| compound | space group | functional | remark | V/N [Å³ per atom] | lab value |
|---|---|---|---|---|---|
| rock-salt YSe | Fm-3m, No. 225 | PET-OMAD-S (machine-learned potential) | - | 23.0 | volume 23.19 Å³/atom (diffraction) |
| ordered Hg0.25Cd0.5Zn0.25O | P3m1, No. 156 | DFT-PBEsol | - | 15.2 | - |
| AuCuGe2 | P-3m1, No. 164 | PET-OMAD-S (machine-learned potential) | - | 16.9 | - |
| AlTaO4 | C2/c | MACE-MPA-0 (machine-learned potential) | doubtful | 9.9 | AlTaO4 (C2/m): volume 11.73 Å³/atom (diffraction) |
| ordered YIn0.5Ga4.5N6 | P1, No. 1 | DFT-PBE | - | 13.1 | - |
| K3TaSb2O9 | Cmmm, No. 65 | DFT-PBEsol | - | 12.6 | - |
| TaVO5 | P21/m, No. 11 | DFT (LDA) | - | 12.5 | TaVO5 (Pnma): volume 16.19 Å³/atom (diffraction) |
| VAlSb | P3112 | DFT-PBE | - | 17.1 | - |
| RuCuAl4 | R-3m | DFT-PBEsol | - | 16.3 | - |
| NaTlGa2Te4 | I422, No. 97 | WC | - | 28.4 | - |
| ordered ZnTe0.5S0.5 | P-4m2, No. 115 | PBE+U+D3(BJ) | - | 23.7 | - |
| AlInO3 | R3c | DFT (r2SCAN) | - | 10.2 | - |
| Pb3C2Ge | P3m1, No. 156 | DFT-PBE | - | 23.4 | - |
| ordered CdTe0.5S0.5 | P-4m2, No. 115 | DFT-PBEsol | - | 29.1 | - |
| FeB-type ZrSi | - | DFT-PBE | - | 17.7 | volume 17.41 Å³/atom (diffraction) |
| Ta2O5 | Cmmm | DFT-PBE | - | 13.8 | Ta2O5 (Pmmm): volume 12.73 Å³/atom (diffraction) |
| RuRh3 | Pm-3m, No. 221 | DFT-PBE | - | 14.1 | - |
| Sn2FeTaO6 | Fm-3m, No. 225 | MACE-MPA-0 (machine-learned potential) | not the ground state | 13.1 | - |
| monoclinic AgO | - | DFT-PBE | doubtful: it relaxed to a cell whose proportions differ from the given one's by over 8% | 14.3 | volume 13.33 Å³/atom (diffraction) |
| SnCuO2 | P4mm | PBE+D3(BJ) | - | 15.3 | - |
| cubic AlP | - | DFT (r2SCAN) | - | 20.6 | - |
| LaScNb2O8 | I-4, No. 82 | DFT (r2SCAN) | - | 12.5 | - |
| CsPbCl3 | R3m, No. 160 | DFT-PBEsol | - | 35.5 | CsPbCl3 (Pm-3m): volume 35.22 Å³/atom (diffraction) |
| MnFeCo | Fmm2, No. 42 | DFT-PBE | - | 11.4 | - |